{"compound": "scheelite-type CaMoO4", "method": "r2SCANh", "static dielectric constant": 10.6, "measured": "static permittivity 9.5 (scheelite, ceramic, microwave, 2% Mo excess, sintered at 1000 C)"}
{"compound": "perovskite RbMnF3", "method": "B3LYP", "static dielectric constant": 8.9, "measured": "static permittivity 7.1 (single crystal, infrared reflectivity at room temperature)"}
{"compound": "BaTm2CuO5", "space_group": "No. 62", "method": "r2SCAN+rVV10, with HSE06's ε∞", "static dielectric constant": 15.9, "measured": "static permittivity 12.8 (ceramic, at 9.77 GHz)"}
{"compound": "CoTiO3", "space_group": "No. 148", "method": "r2SCAN, with HSE06's ε∞", "static dielectric constant": 20.7, "measured": "static permittivity 19.5 (ceramic, at microwave frequency)"}
{"compound": "ilmenite MgTiO3", "method": "DFT-r2SCAN", "static dielectric constant": 17.9, "measured": "static permittivity 17 (ceramic, at 5 GHz)"}
{"compound": "ZnTe", "space_group": "No. 216", "method": "r2SCAN+D3", "static dielectric constant": 10.3, "measured": "static permittivity 10.1 (zincblende, single crystal)"}
{"compound": "scheelite CaWO4", "method": "r2SCAN+rVV10", "static dielectric constant": 10.4, "measured": "static permittivity 10 (ceramic, microwave frequency)"}
{"compound": "hexagonal perovskite Ba5Ta4O15", "method": "HSE06+D3", "static dielectric constant": 32.4, "measured": "static permittivity 28 (ceramic, at 5.55 GHz)"}
{"compound": "CdCl2-type NiI2", "method": "r2SCAN+rVV10, with HSE06's ε∞", "static dielectric constant": 7.0, "measured": "static permittivity 6.2 (along c, infrared reflectivity)"}
{"compound": "danburite (CaSi2B2O8)", "method": "r2SCANh", "static dielectric constant": 6.9, "measured": "static permittivity 6.74 (by parallel-plate capacitance, on a single crystal)"}
{"compound": "tetragonal scheelite BiVO4", "space_group": "I41/a", "method": "DFT-r2SCAN", "static dielectric constant": 74.9, "measured": "BiVO4 (monoclinic scheelite): static permittivity 68 (ceramic, at microwave frequency)"}
{"compound": "CdCl2-type CoCl2", "space_group": "R-3m", "method": "DFT-HSE06", "static dielectric constant": 4.8}